Task: estimate the r²SCAN result for Cr1 Ra1 S2 (space group P4/nmm) (+1.5% biaxial strain in the (001) plane).
Answer: net magnetic moment μ 1.00 μB per atom

Task: estimate the HSE result for Co7Ni3 (space group C2/m).
Answer: net magnetic moment μ 1.56 μB per atom

Task: estimate the HSEsol result for Ag1 In2 Mn1 Te4 (space group I$\bar{4}$2m) (-1.5% biaxial strain in the (001) plane).
Answer: net magnetic moment μ 0.51 μB per atom

Task: estimate the DFT-LDA result for Cr2 Mg2 O7 (space group C2/m) (spins 120° spiral).
Answer: net magnetic moment μ 0.00 μB per atom

Task: estimate the WC result for Mn2CoIn (space group F-43m) (remark: doubtful).
Answer: net magnetic moment μ 0.49 μB per atom
As measured, it has a saturation moment per atom of 0.475 μB (polycrystal, 5 K, SQUID).

Task: estimate the DFT-LDA result for Cd1 Cr1 I6 Tl1 (space group P312).
Answer: net magnetic moment μ 0.33 μB per atom

Task: estimate the GGA-PBEsol result for HfVS3Te (space group P3m1) (+3% biaxial strain in the (0001) plane).
Answer: net magnetic moment μ 0.19 μB per atom

Q: What does GGA-PBEsol give for Os1 Rb3 Se4 (space group I4/mmm)?
A: The net magnetic moment μ is 0.12 μB per atom.

Task: estimate the HSE result for Co2 Fe3 Ni7 (space group C2).
Answer: net magnetic moment μ 1.55 μB per atom

Task: estimate the TM result for PtCo3 (space group Pm-3m) (-2.4% biaxial strain in the (110) plane).
Answer: net magnetic moment μ 1.40 μB per atom

Task: estimate the DFT-LDA result for CrIr3 (space group Pm-3m) (+2.25% shear strain between [110] and [001]).
Answer: net magnetic moment μ 0.26 μB per atom

Q: What does r²SCAN give for Al1 Co5 Cu1 (space group I4mm) (+0.8% biaxial strain in the (001) plane)?
A: The net magnetic moment μ is 1.16 μB per atom.

Q: What does r²SCAN give for Bi2 Fe1 O6 Ti1 (space group R$\bar{3}$) (+3% biaxial strain in the (0001) plane, other dimensions held)?
A: The net magnetic moment μ is 0.40 μB per atom.

Q: What does GGA-PBEsol give for Co1 Nb7 (space group Im$\bar{3}$m)?
A: The net magnetic moment μ is 0.03 μB per atom.

Q: What does PBEsol+U+SOC give for Cr1 Na1 Te2 (space group P$\bar{3}$m1)?
A: The net magnetic moment μ is 0.76 μB per atom.
In experiments on Cr1 Na1 Te2 (P-3m1), the saturation moment per atom is 0.65 μB (single crystal, in a saturating field, 2 K, SQUID magnetometry).

Q: What does GGA-PBEsol give for Ni2 Np1 (space group R$\bar{3}$m)?
A: The net magnetic moment μ is 0.00 μB per atom.
In the lab, Ni2 Np1 (Laves phase, Fd-3m) shows a saturation moment per atom of 0.367 μB (polycrystal, 5 K, extrapolated to saturation).

Q: What does HSEsol give for F6 K2 Ru1 (space group P$\bar{3}$m1)?
A: The net magnetic moment μ is 0.22 μB per atom.

Q: What does r²SCAN give for K2NiPbO4 (space group P2/m)?
A: The net magnetic moment μ is 0.25 μB per atom.

Q: What does r²SCAN give for Au2 Co3 Mn2 N1 Ni1 (space group Fmm2) (-1.5% biaxial strain in the (001) plane)?
A: The net magnetic moment μ is 1.41 μB per atom.

Task: estimate the HSE result for Mn6 Sn1 Zn1 (space group Pm) (at 8 GPa) (remark: doubtful: the cells may be in different spin or electronic states, so their differences needn't come from the stated change).
Answer: net magnetic moment μ 0.00 μB per atom

Q: What does GGA-PBEsol give for Ce6 Ir1 O12 (space group R$\bar{3}$)?
A: The net magnetic moment μ is 0.16 μB per atom.

Q: What does DFT-LDA give for Bi2 K1 O6 Ru1 (space group R3)?
A: The net magnetic moment μ is 0.06 μB per atom.

Q: What does BEEF-vdW give for AcMnTeO6 (space group P312)?
A: The net magnetic moment μ is 0.22 μB per atom.

Q: What does HSE give for Br4 Cl2 Rb2 V1 (space group I4/mmm) (spins up-up-down)?
A: The net magnetic moment μ is 0.04 μB per atom.